DFT results

With r²SCAN, we obtain for Ca1 Ga2 Ge2 (No. 164) a mean atomic volume of 22 Å³ per atom.
With r²SCAN, we obtain for Heusler Ni2TaGa a mean atomic volume of 13 Å³ per atom. As measured, it has a volume of 13.05 Å³/atom (diffraction).
Calculations on O10 Sr1 V4 (No. 2) with HSE yield a mean atomic volume of 13 Å³ per atom.
With r2SCAN+rVV10, we obtain for CuVO3 (C2/c) a mean atomic volume of 12 Å³ per atom.
Calculations on BaHgO2 (R-3m) with r²SCAN yield a mean atomic volume of 24 Å³ per atom. In the lab, BaHgO2 (P6322) shows a volume of 20.59 Å³/atom (diffraction).
With r²SCAN, we obtain for Be1 Os3 Ti4 (No. 123) a mean atomic volume of 14 Å³ per atom.
With r2SCAN+rVV10, we obtain for Br3 F6 H1 O1 P1 Sb1 (No. 62) a mean atomic volume of 19 Å³ per atom.
With r²SCAN, we obtain for Cu3 Si1 (No. 194) a mean atomic volume of 12 Å³ per atom.
With r²SCAN, we obtain for Ge3 Ti2 Zn1 (No. 38) a mean atomic volume of 16 Å³ per atom.
With r2SCAN+U, we obtain for Mn3 O8 Zn2 (No. 186) a mean atomic volume of 10 Å³ per atom.
Calculations on Cd1 K1 Na1 O2 (No. 15) with r²SCAN yield a mean atomic volume of 17 Å³ per atom.
Calculations on Ir1 Sb1 Te1 (No. 198) with r2SCAN+D4 yield a mean atomic volume of 22 Å³ per atom.
With r²SCAN, we obtain for I1 P1 Zn2 (No. 122) a mean atomic volume of 26 Å³ per atom.
With r²SCAN, we obtain for As2 Ca4 S1 (No. 122) a mean atomic volume of 25 Å³ per atom.
With r²SCAN, we obtain for Ag1 Cu7 (No. 47) a mean atomic volume of 12 Å³ per atom.
With r2SCAN+U, we obtain for Li1 O4 Ti1 V1 (No. 95) a mean atomic volume of 10 Å³ per atom.